| crystal | space group | system | experiment | method | remark | theoretical energy band gap [eV] |
|---|---|---|---|---|---|---|
| tetragonal InBi (indium monobismuthide) | P4/nmm | -2.4% (100) biaxial strain | - | hybrid DFT (HSE06) | - | 0.00 |
| monoclinic Ta₈Nb₂Pt | C2/m | - | - | vdW-DF3-opt1 | - | 0.00 |
| monoclinic ScAu₆Zn | C2/m | C2/m configuration | - | hybrid DFT (HSE06) | - | 0.00 |
| tetragonal ordered Sr₀.₇₅Ca₀.₂₅ZrO₃ | P-42m | - | - | WC | - | 3.71 |
| MgZn4STe4 | I-4m2 | - | - | vdW-DF3-opt1 | - | 1.22 |
| CuAlTe2 | I-42d | - | band gap = 2.06 eV (chalcopyrite, 300 K) | B3LYP | - | 2.52 |
| cubic CuFe₅Se₈ | F-43m | - | - | M06-SX | doubtful | 0.00 |
| layered perovskite distrontium titanate | - | - | optical gap = 3.46 eV (from a Tauc plot for an indirect gap, at an unstated temperature, by diffuse reflectance, on a powder) | hybrid DFT (HSE06) | - | 3.54 |
| trigonal CaH₂O₂ | P-3m1 | - | - | hybrid DFT (HSE06) | - | 6.13 |
| triclinic C₁₀H₁₀AuN₂Se₈ | P-1 | fixed C₁₀H₁₀AuN₂S₈ cell | - | HSE06+D3(BJ) | - | 0.00 |
| rhombohedral Sc₆TeO₁₂ | R-3 | - | - | PBE0 | - | 6.27 |
| tetragonal Li₂MgSiS₄ | I-4 | -2% (001) biaxial strain | - | DFT (r2SCAN) | - | 3.96 |
| tetragonal YSc₂InP | P4/mmm | - | - | mBEEF | - | 0.00 |
| tetragonal FeIr₈ | I4/mmm | - | - | PBEsol+DMFT | - | 0.00 |
| cubic KYHfTiO₆ | F-43m | at 4 GPa | - | PBE0 | - | 4.57 |
| monoclinic Ag₂In₅ | C2/m | - | - | DFT (r2SCAN) | - | 0.00 |
| rhombohedral NbSeSH | R3m | -4.5% axial strain in the [11-20] direction | - | DD-r2SCANH | - | 2.15 |
| Al7N2P5 | I-4m2 | on the lattice of Ga7N2P5 | - | hybrid DFT (HSE06) | - | 1.70 |
| trigonal ordered CuGa₀.₅Al₀.₅O₂ | P-3m1 | +0.8% (0001) biaxial strain | unstrained CuGa0.5Al0.5O2 (alloy, R-3m): band gap = 2.84 eV (optical absorption) | PBE0 | - | 3.18 |
| orthorhombic Fe₅Ni₆Al | Immm | -0.75% axial strain in the [001] direction | - | DFT-PBEsol | - | 0.00 |
| Fe2InSi | P4/mmm | spins ferromagnetic | - | HISS | - | 0.00 |
| trigonal ordered ZrS₀.₅Se₁.₂₅Te₀.₂₅ | P3m1 | -1% (0001) biaxial strain | - | HSE06+D3(BJ) | - | 0.00 |
| Rb3K2LiSb2 | R-3m | - | - | mBJ | - | 1.66 |
| monoclinic VHf₂SSe₅ | Cm | - | - | HSE06+D3(BJ) | - | 0.00 |